Computed values

tetragonal BaSr₂Ti₃O₉ in P4/mmm was studied in PBEsol+U, where its computed largest spacing between adjacent energy levels near the Fermi level equals 2.128 eV and its computed HOMO-LUMO gap equals 2.128 eV.
MgZn4Se3Te2 in Cm was studied in optB88-vdW, where its computed largest spacing between adjacent energy levels near the Fermi level equals 1.125 eV and its computed HOMO-LUMO gap equals 1.125 eV.
Within GGA-PBEsol, a S substitutional on As in orthorhombic B₃P₂As in Imm2 (1 in 5) is found to have a computed largest spacing between adjacent energy levels near the Fermi level of 1.032 eV and a computed HOMO-LUMO gap of 0.000 eV.
Measurements on CsIO3 (R3m) find a band gap of 4.2 eV (powder). Within HSE, rhombohedral CsIO₃ (cesium iodate) in R3m is found to have a computed largest spacing between adjacent energy levels near the Fermi level of 4.301 eV and a computed HOMO-LUMO gap of 4.301 eV.
Within GGA-PBE, a neutral missing Ge atom (4-fold site) in orthorhombic Ge₃Si₃N₈ in Imm2 (28-atom cell) (remark: doubtful) is found to have a computed largest spacing between adjacent energy levels near the Fermi level of 1.579 eV.
Within GGA-PBE, a neutral Lu vacancy in RbLuOS in R3m (28-atom cell) is found to have a computed largest spacing between adjacent energy levels near the Fermi level of 2.246 eV and a computed HOMO-LUMO gap of 0.000 eV.
Experiment gives Ag2CO3 (P21/m) a band gap of 2.5 eV (monoclinic). Within HSE06@PBE, Ag2CO3 in P21/m is found to have a computed largest spacing between adjacent energy levels near the Fermi level of 1.826 eV and a computed HOMO-LUMO gap of 1.826 eV.
Within GGA-PBE, a neutral missing S atom (next to 3 Cd and 3 Pb) in trigonal Pb₂CdS₂Se in P3m1 (24-atom cell) is found to have a computed largest spacing between adjacent energy levels near the Fermi level of 0.452 eV and a computed HOMO-LUMO gap of 0.202 eV.
Within HSEsol, a neutral Si-on-Sn antisite (site 2 of 2) in Sn2GeSi3N8 in Pm (28-atom cell) is found to have a computed largest spacing between adjacent energy levels near the Fermi level of 3.558 eV and a computed HOMO-LUMO gap of 3.558 eV.
cubic In₄AsP₃ in P4̄3m was studied in PBE0, where its computed largest spacing between adjacent energy levels near the Fermi level equals 1.513 eV and its computed HOMO-LUMO gap equals 1.513 eV.
Within GGA-PBE, trigonal WMoSe₃Te in P3m1 is found to have a computed largest spacing between adjacent energy levels near the Fermi level of 0.724 eV and a computed HOMO-LUMO gap of 0.724 eV.
Within mBJ, rhombohedral CdZnO₂ in R3m is found to have a computed largest spacing between adjacent energy levels near the Fermi level of 1.672 eV and a computed HOMO-LUMO gap of 1.672 eV.